MACE-MPA-0 (machine-learned potential) predicts that Ga5P4Sb in I-4 has an incompressibility of 74 GPa. PBE gives Al5CoNbTi in #123 a theoretical energy gap of 0.00 eV. LDA predicts that BIn2N3 in #156 has a hole effective mass (harmonic mean over directions) of 0.198 mₑ. PET-OMat-S (machine-learned potential) gives PtNiCo2 in #139 a volume per atom of 12.2 Å^3/atom. PBEsol gives NiIn3 in P4/mmm an average band velocity magnitude at EF of 7.243 10⁵ m/s. MACE-MPA-0 (machine-learned potential) predicts that rhombohedral B13C2 (+1.5% equibiaxial strain in (10-10)) has a volume per atom of 7.6 Å^3/atom. LDA gives CuVI2F in #12 a theoretical energy gap of 0.00 eV. WC gives cubic AlP (under 1.5 GPa) a volume per atom of 20.4 Å^3/atom. PET-OMat-S (machine-learned potential) gives 2H delafossite InCuO2 (remark: without LO-TO splitting) a highest optical phonon frequency at Γ of 679 1/cm. As measured, InCuO2 (3-layer polytype, R-3m) has a highest zone-centre phonon of 678 cm⁻¹ (powder, Raman). WC predicts that BiCrSrCaSe6 in #216 has a magnetization M of 0.26 μB per atom. PBEsol predicts that Co2NiSi6 in P-3m1 (-1.2% biaxial strain in the (0001) plane) (remark: without LO-TO splitting) has a highest optical phonon frequency at Γ of 411 1/cm. revTPSS predicts that Mo5W3N8 in #156 (remark: doubtful: the average over energy may be far from the value at the Fermi level itself, and can even change the other way) has a DOS within ~0.4 eV of EF of 0.395 states/eV per atom.